{"compound": "VNbO5", "space_group": "Cm, No. 8", "system": "Hf substituting for Nb (Hf_Nb), 1 of 4 replaced", "method": "GGA-PBEsol", "remark": "doubtful", "theoretical largest gap near E_F [eV]": 1.641}
{"compound": "HfSiC2", "space_group": "R3m, No. 160", "method": "GGA-PBEsol", "theoretical largest gap near E_F [eV]": 1.195, "theoretical electronic gap between occupied and empty levels [eV]": 1.195}
{"compound": "Ca2NF", "space_group": "R-3m, No. 166", "system": "neutral Ca monovacancy (VCa), 28-site supercell", "method": "GGA-PBE", "theoretical largest gap near E_F [eV]": 1.852, "theoretical electronic gap between occupied and empty levels [eV]": 0.301}
{"compound": "AlSc2N3", "space_group": "Cmc21, No. 36", "system": "Pb substituting for Al (PbAl), 1 of 6 replaced", "method": "GGA-PBE", "theoretical largest gap near E_F [eV]": 0.861, "theoretical electronic gap between occupied and empty levels [eV]": 0.000}
{"compound": "baddeleyite (ZrO2)", "system": "neutral interstitial Zr (Zr_i), 24-site supercell", "method": "r2SCAN+D3(BJ)-ATM", "theoretical largest gap near E_F [eV]": 2.707, "theoretical electronic gap between occupied and empty levels [eV]": 1.185, "observed": "undoped ZrO2 (P21/c): band gap = 5.5 eV"}
{"compound": "Rb2SnBr3Cl3", "space_group": "Fmm2", "system": "neutral Cl interstitial, 36-atom cell", "method": "r²SCAN", "theoretical largest gap near E_F [eV]": 1.411, "theoretical electronic gap between occupied and empty levels [eV]": 0.614, "observed": "undoped Rb2SnBr3Cl3 (alloy, Fm-3m): optical gap = 3.14 eV (diffuse reflectance)"}
{"compound": "Si2GeN4", "space_group": "P21/m, No. 11", "system": "S substituting for N (SN) (site 2 of 4), 1 of 16 replaced", "method": "GGA-PBEsol", "remark": "doubtful: the moment doesn't fit the electron count, so bands are partly filled on this k-mesh", "theoretical largest gap near E_F [eV]": 1.863, "theoretical electronic gap between occupied and empty levels [eV]": 0.000}
{"compound": "GaScO3", "space_group": "R3c, No. 161", "system": "Cd substituting for Ga (CdGa), 1 of 8 replaced", "method": "GGA-PBE", "theoretical largest gap near E_F [eV]": 3.137, "theoretical electronic gap between occupied and empty levels [eV]": 0.000}
{"compound": "ordered ZnS0.25Se0.25Te0.5", "space_group": "Cm, No. 8", "system": "neutral Zn-on-S antisite (ZnS), 32-site supercell", "method": "HSE06@PBE", "remark": "doubtful", "theoretical largest gap near E_F [eV]": 1.069, "theoretical electronic gap between occupied and empty levels [eV]": 1.069}
{"compound": "ordered InGa0.5Al0.5O3", "space_group": "P-6m2, No. 187", "system": "neutral Ga-on-In antisite (GaIn), 30-site supercell", "method": "HSE06@PBE", "theoretical largest gap near E_F [eV]": 3.063, "theoretical electronic gap between occupied and empty levels [eV]": 3.063}
{"compound": "cubic BAs", "space_group": "F-43m", "system": "Sn substituting for As, 1 in 16", "method": "GGA-PBE", "remark": "doubtful: the k-points may have missed a band edge, or a crossing of bands", "theoretical largest gap near E_F [eV]": 1.132, "observed": "undoped BAs (cubic (zinc blende), F-43m): band gap = 1.82 eV (single crystal, 300 K, UV-visible absorption)"}
{"compound": "W2MoS6", "system": "neutral Mo-on-S antisite (next to 2 Mo and 1 W) in a sheet, 27-atom cell", "method": "PBEsol0", "remark": "doubtful", "theoretical largest gap near E_F [eV]": 2.179}